First-principles data

In2Ge2Te7 (C2/m, No. 12)
functional: MACE-MPA-0 (machine-learned potential)
remark: without LO-TO splitting
top zone-centre optical mode: 178 cm^-1

YSc2Sb3 (I4/mmm)
functional: r²SCAN
remark: without LO-TO splitting
top zone-centre optical mode: 203 cm^-1

La2NOCl (P3m1, No. 156)
functional: SevenNet-l3i5 (machine-learned potential)
remark: without LO-TO splitting
top zone-centre optical mode: 497 cm^-1

fluorite-type silicon dioxide
functional: PBEsol
remark: without LO-TO splitting
top zone-centre optical mode: 608 cm^-1
experimental value: SiO2 (P42/mnm): highest zone-centre phonon 966.2 cm⁻¹ (Raman)

CdHfNbC (P2/m)
functional: MACE-MPA-0 (machine-learned potential)
remark: without LO-TO splitting
top zone-centre optical mode: 546 cm^-1

Cu3Ni5 (Cmmm, No. 65)
functional: PBEsol
remark: without LO-TO splitting
top zone-centre optical mode: 295 cm^-1

VSnSe2Te2 (P2/m)
functional: rVV10
remark: not the ground state; without LO-TO splitting
top zone-centre optical mode: 245 cm^-1

ZrY3O (Pm-3m, No. 221)
functional: SevenNet-l3i5 (machine-learned potential)
remark: without LO-TO splitting
top zone-centre optical mode: 274 cm^-1

TiNiGe (P-6m2)
functional: PBEsol
remark: without LO-TO splitting
top zone-centre optical mode: 304 cm^-1

Co4Nb3Ge4 (Immm, No. 71)
functional: PET-OMat-S (machine-learned potential)
remark: without LO-TO splitting
top zone-centre optical mode: 316 cm^-1

ZnCd3S2Te2 (R3m, No. 160)
functional: PBEsol
remark: without LO-TO splitting
top zone-centre optical mode: 304 cm^-1

AlCd7 (Fm-3m, No. 225)
functional: PET-OMat-S (machine-learned potential)
remark: without LO-TO splitting
top zone-centre optical mode: 154 cm^-1

Cu2Cr (Pnma, No. 62)
functional: MACE-MPA-0 (machine-learned potential)
remark: not the ground state; without LO-TO splitting
top zone-centre optical mode: 238 cm^-1

Pb2ZnPt2 (P-3m1, No. 164)
functional: r²SCAN
remark: without LO-TO splitting
top zone-centre optical mode: 197 cm^-1

LuLaP2 (R-3m, No. 166)
functional: MACE-MPA-0 (machine-learned potential)
remark: without LO-TO splitting
top zone-centre optical mode: 295 cm^-1

GaAuNa2F6 (C2/m, No. 12)
functional: PBEsol
remark: without LO-TO splitting
top zone-centre optical mode: 569 cm^-1